Measurements on Cr (Im-3m) find a = 2.88 Å and a density of 7.1 g/cm³ (bcc, 293 K).
Task: estimate the DFT (r2SCAN) result for Cr (Im-3m).
Answer: a-axis lattice constant 2.819 angstrom, density 7.705 g/cc, mean nearest-neighbor separation 2.442 angstrom and shortest Cr nearest-neighbor distance 2.442 angstrom

Q: What does DFT (r2SCAN) give for tetragonal ordered MgSn0.5Si0.5N2 (I-4) ((001) plane strained biaxially by -3%)?
A: The a-axis lattice constant is 4.561 angstrom, the unit-cell edge length c is 9.147 angstrom, the density is 4.389 g/cc, the mean nearest-neighbor separation is 1.870 angstrom, the shortest Mg–neighbor distance in the first coordination shell is 2.052 angstrom and the longest Mg–X distance (X = first-shell neighbor) is 2.079 angstrom.

Experiment gives AuCl3 (P21/c) a = 6.57, b = 11.04, c = 6.44 Å (X-ray cell quoted from Acta Cryst. 11, on the paper's own axes). Experiment gives unstrained AuCl3 (P21/c) a density of 4.67 g/cm³.
Q: What does r2SCAN+D3(BJ) give for monoclinic gold(III) chloride (AuCl3) (P21/c) ((001) plane strained biaxially by +0.75%)?
A: The a-axis lattice constant is 6.523 angstrom, the unit-cell edge length c is 6.328 angstrom, the density is 4.824 g/cc, the mean nearest-neighbor separation is 2.283 angstrom, the shortest Cl–neighbor distance in the first coordination shell is 2.258 angstrom and the longest Cl–X distance (X = first-shell neighbor) is 2.356 angstrom.

Q: What does DFT-PBEsol give for triclinic Cu2AgO4 (P-1) (P-1 atomic arrangement with 67% mixed pairs)?
A: The a-axis lattice constant is 4.098 angstrom, the b-axis lattice constant is 4.122 angstrom, the unit-cell edge length c is 5.234 angstrom, the density is 5.644 g/cc and the mean nearest-neighbor separation is 1.871 angstrom.

Task: estimate the r2SCAN+D3(BJ) result for hexagonal ordered GaTe0.5Se0.5 (P63mc) ((0001) plane strained biaxially by +1.6%).
Answer: a-axis lattice constant 3.980 angstrom, unit-cell edge length c 16.36 angstrom, density 5.119 g/cc, mean nearest-neighbor separation 2.506 angstrom, shortest Te–neighbor distance in the first coordination shell 2.635 angstrom and longest Te–X distance (X = first-shell neighbor) 2.635 angstrom

Task: estimate the HSE06+D3 result for rhombohedral PtSnHfSe6 (R3).
Answer: a-axis lattice constant 6.447 angstrom, unit-cell edge length c 18.89 angstrom, density 7.081 g/cc, mean nearest-neighbor separation 2.554 angstrom, shortest Pt–neighbor distance in the first coordination shell 2.517 angstrom and longest Pt–X distance (X = first-shell neighbor) 2.518 angstrom

Task: estimate the DFT (r2SCAN) result for orthorhombic Ti3C2N (Immm) (under 3 GPa pressure).
Answer: a-axis lattice constant 3.029 angstrom, b-axis lattice constant 4.279 angstrom, unit-cell edge length c 9.100 angstrom, density 5.114 g/cc, mean nearest-neighbor separation 2.137 angstrom and shortest C–neighbor distance in the first coordination shell 2.135 angstrom

Task: estimate the HSE06+D3 result for monoclinic C6FI2N3O6 (C2) (under 0.5 GPa pressure).
Answer: a-axis lattice constant 10.70 angstrom, b-axis lattice constant 8.633 angstrom, unit-cell edge length c 6.312 angstrom, density 2.777 g/cc, mean nearest-neighbor separation 1.372 angstrom and shortest C–neighbor distance in the first coordination shell 1.312 angstrom

Q: What does DFT (r2SCAN) give for AlB3P4 (R3m)?
A: The a-axis lattice constant is 3.349 angstrom, the unit-cell edge length c is 33.73 angstrom, the density is 2.787 g/cc and the mean nearest-neighbor separation is 2.007 angstrom.

Q: What does DFT (r2SCAN) give for monoclinic SnNi6Sr2 (C2/m) (+1% axial strain in the [100] direction)?
A: The a-axis lattice constant is 9.643 angstrom, the b-axis lattice constant is 5.576 angstrom, the unit-cell edge length c is 5.839 angstrom, the density is 7.081 g/cc, the mean nearest-neighbor separation is 2.521 angstrom and the shortest Ni–neighbor distance in the first coordination shell is 2.344 angstrom.

When AgNCO (Cmcm) is measured, a = 3.88, b = 10.752, c = 5.804 Å (crystal structure redetermination, on the paper's own axes). When AgNCO (orthorhombic, Cmcm) at ambient pressure is measured, the density is 4.107 g/cm³ (single crystal, X-ray density, X-ray diffraction).
Q: What does r2SCAN+D3(BJ) give for AgNCO (Cmcm) (at 8 GPa)?
A: The a-axis lattice constant is 3.058 angstrom, the b-axis lattice constant is 11.17 angstrom, the unit-cell edge length c is 5.613 angstrom, the density is 5.192 g/cc, the mean nearest-neighbor separation is 1.429 angstrom and the shortest O–neighbor distance in the first coordination shell is 1.240 angstrom.

When C12H4Cl4S4 (P21/c) is measured, a = 4.289, b = 13.968, c = 11.991 Å (single crystal, 123.1 K, single-crystal X-ray diffraction, on the paper's own axes).
Task: estimate the r2SCAN+D3(BJ) result for C12H4Cl4S4 (P21/c) (at 2 GPa).
Answer: a-axis lattice constant 3.856 angstrom, b-axis lattice constant 13.61 angstrom, unit-cell edge length c 12.04 angstrom, density 2.202 g/cc, mean nearest-neighbor separation 1.405 angstrom and shortest C–neighbor distance in the first coordination shell 1.079 angstrom

As measured, Mn3Ga (D0_3, Fm-3m) has a = 5.91 Å (cubic, out-of-plane parameter, film on V (001)). As measured, unstrained Mn3Ga (tetragonal, I4/mmm) has a density of 7184 kg/m³ (300 K, from X-ray cell).
Task: estimate the DFT-PBEsol result for cubic Mn3Ga (Fm-3m) (+1% biaxial strain in the (111) plane).
Answer: a-axis lattice constant 5.736 angstrom, density 8.256 g/cc, mean nearest-neighbor separation 2.457 angstrom, shortest Ga–neighbor distance in the first coordination shell 2.463 angstrom, longest Ga–X distance (X = first-shell neighbor) 2.491 angstrom and lattice strain perpendicular to the (111) planes -0.497 %

Task: estimate the DFT (r2SCAN) result for hexagonal RuZrTi2N4 (P-6m2).
Answer: a-axis lattice constant 2.983 angstrom, unit-cell edge length c 10.89 angstrom, density 6.806 g/cc, mean nearest-neighbor separation 2.143 angstrom, shortest Ru–neighbor distance in the first coordination shell 2.289 angstrom and longest Ru–X distance (X = first-shell neighbor) 2.289 angstrom

Task: estimate the DFT (r2SCAN) result for orthorhombic Co5Fe (Cmmm).
Answer: a-axis lattice constant 3.509 angstrom, b-axis lattice constant 10.68 angstrom, unit-cell edge length c 3.517 angstrom, density 8.834 g/cc and mean nearest-neighbor separation 2.458 angstrom

Task: estimate the DFT-PBEsol result for monoclinic Ni3Pt4Co2Fe3 (P2/m).
Answer: a-axis lattice constant 5.211 angstrom, b-axis lattice constant 3.652 angstrom, unit-cell edge length c 8.140 angstrom, density 13.89 g/cc, mean nearest-neighbor separation 2.542 angstrom and β (conventional cell) 106.6 degrees

Q: What does r2SCAN+D3(BJ) give for rhombohedral TaZrHfSe6 (R3)?
A: The a-axis lattice constant is 6.341 angstrom, the unit-cell edge length c is 18.61 angstrom, the density is 7.106 g/cc and the mean nearest-neighbor separation is 2.619 angstrom.

In the lab, Cr3Ge (Pm-3n) shows a = 4.623 Å (β-W type) and a density of 7.28 g/cm³ (cubic).
Q: What does DFT (r2SCAN) give for A15 Cr3Ge?
A: The a-axis lattice constant is 4.539 angstrom, the density is 8.119 g/cc and the mean nearest-neighbor separation is 2.336 angstrom.

Task: estimate the hybrid DFT (HSE06) result for orthorhombic MnRbKF5 (Pmmm).
Answer: a-axis lattice constant 4.148 angstrom, b-axis lattice constant 5.861 angstrom, unit-cell edge length c 6.150 angstrom, density 3.049 g/cc and mean nearest-neighbor separation 2.168 angstrom

In experiments on CoAsS (cobaltite, Pca21), the density is 6.33 g/cm³ (from specific gravity).
Q: What does DFT (r2SCAN) give for CoAsS (Pmn21)?
A: The a-axis lattice constant is 3.464 angstrom, the b-axis lattice constant is 4.582 angstrom, the unit-cell edge length c is 5.544 angstrom, the density is 6.262 g/cc and the mean nearest-neighbor separation is 2.268 angstrom.

Q: What does DFT (r2SCAN) give for tetragonal Ta2AlYO8 (I-4)?
A: The a-axis lattice constant is 4.978 angstrom, the unit-cell edge length c is 10.48 angstrom, the density is 7.745 g/cc and the mean nearest-neighbor separation is 1.896 angstrom.

Q: What does DFT (r2SCAN) give for tetragonal SnHfO4 (P-4m2) (under 3 GPa pressure)?
A: The a-axis lattice constant is 3.547 angstrom, the unit-cell edge length c is 5.279 angstrom, the density is 9.033 g/cc, the mean nearest-neighbor separation is 2.028 angstrom, the shortest Sn–neighbor distance in the first coordination shell is 2.034 angstrom and the longest Sn–X distance (X = first-shell neighbor) is 2.034 angstrom.

Q: What does DFT (r2SCAN) give for rhombohedral AlSrB2O6 (R-3) (under 4 GPa pressure)?
A: The a-axis lattice constant is 4.858 angstrom, the unit-cell edge length c is 15.33 angstrom, the density is 3.692 g/cc, the mean nearest-neighbor separation is 1.533 angstrom, the shortest Sr–neighbor distance in the first coordination shell is 2.601 angstrom and the longest Sr–X distance (X = first-shell neighbor) is 2.601 angstrom.

Q: What does DFT (r2SCAN) give for Ta5W4Al (P4/mmm)?
A: The a-axis lattice constant is 3.274 angstrom, the unit-cell edge length c is 15.66 angstrom, the density is 16.50 g/cc and the mean nearest-neighbor separation is 2.776 angstrom.

Task: estimate the DFT-PBEsol result for NiCo4Ge2 (R-3m) (+1.5% biaxial strain in the (0001) plane).
Answer: a-axis lattice constant 3.930 angstrom, unit-cell edge length c 18.82 angstrom, density 8.701 g/cc, mean nearest-neighbor separation 2.341 angstrom, shortest Co–neighbor distance in the first coordination shell 2.308 angstrom and longest Co–X distance (X = first-shell neighbor) 2.763 angstrom

Q: What does DFT (r2SCAN) give for Sc2TiO5 (Cmcm) (+2.4% biaxial strain in the (001) plane)?
A: The a-axis lattice constant is 3.978 angstrom, the b-axis lattice constant is 10.53 angstrom, the unit-cell edge length c is 9.932 angstrom, the density is 3.477 g/cc, the mean nearest-neighbor separation is 2.004 angstrom and the shortest Sc–neighbor distance in the first coordination shell is 2.091 angstrom.

Task: estimate the DFT (r2SCAN) result for RbAlSe2O8 (P-3m1) (at 12 GPa).
Answer: a-axis lattice constant 5.136 angstrom, unit-cell edge length c 6.718 angstrom, density 4.310 g/cc, mean nearest-neighbor separation 1.724 angstrom, shortest O–neighbor distance in the first coordination shell 1.615 angstrom and longest O–X distance (X = first-shell neighbor) 1.620 angstrom

Q: What does HSE06+D3 give for triclinic C4H4Cl2 (P-1) (under 3 GPa pressure)?
A: The a-axis lattice constant is 3.798 angstrom, the b-axis lattice constant is 5.192 angstrom, the unit-cell edge length c is 11.55 angstrom, the density is 1.809 g/cc, the mean nearest-neighbor separation is 1.205 angstrom and the shortest H–neighbor distance in the first coordination shell is 1.078 angstrom.

Q: What does DFT (r2SCAN) give for monoclinic Cu5AgNi2 (C2/m) (+3% axial strain in the [001] direction)?
A: The a-axis lattice constant is 16.71 angstrom, the b-axis lattice constant is 2.551 angstrom, the unit-cell edge length c is 4.548 angstrom, the density is 9.347 g/cc, the mean nearest-neighbor separation is 2.492 angstrom and the shortest Cu–neighbor distance in the first coordination shell is 2.463 angstrom.

Task: estimate the hybrid DFT (HSE06) result for tetragonal Al2AuCuSe4 (I-4) (under 2 GPa pressure).
Answer: a-axis lattice constant 5.702 angstrom, unit-cell edge length c 11.02 angstrom, density 5.841 g/cc, mean nearest-neighbor separation 2.412 angstrom, shortest Au–neighbor distance in the first coordination shell 2.580 angstrom and longest Au–X distance (X = first-shell neighbor) 2.580 angstrom

Q: What does PBE+U give for orthorhombic FeLa3O6 (Cmc21)?
A: The a-axis lattice constant is 9.448 angstrom, the b-axis lattice constant is 11.89 angstrom and the unit-cell edge length c is 5.734 angstrom.

Q: What does DFT-PBEsol give for orthorhombic InAg2F5 (Cmcm)?
A: The a-axis lattice constant is 4.232 angstrom, the b-axis lattice constant is 12.50 angstrom, the unit-cell edge length c is 10.37 angstrom, the density is 5.155 g/cc and the mean nearest-neighbor separation is 2.128 angstrom.